Computed values

With LDA, we obtain for Ba2CoMoO6 (Fm-3m) a density of states within about 0.2 eV of the Fermi level of 0.433 states/eV per atom, a spin polarisation near the Fermi level of -89.33 % and a largest spin moment on one atom of 2.574 μB. In experiments on Ba2CoMoO6 (Fm-3m), the ordered moment is 2 μB (for Co, 4 K, neutron diffraction).
With LDA, we obtain for YFe2N6 (P6/mmm, hexagonal) (remark: doubtful) a density of states within about 0.2 eV of the Fermi level of 0.278 states/eV per atom.
Calculations on CrTi2MoN4 (R3m, rhombohedral) (at the lattice parameters of CrTi2ZrN4) with OFR2 yield a density of states within about 0.2 eV of the Fermi level of 0.474 states/eV per atom, a spin polarisation near the Fermi level of 3.69 % and a largest spin moment on one atom of 2.347 μB.
With HSE12s, we obtain for BaZnHgGa2 (Imm2, orthorhombic) a density of states within about 0.2 eV of the Fermi level of 0.371 states/eV per atom.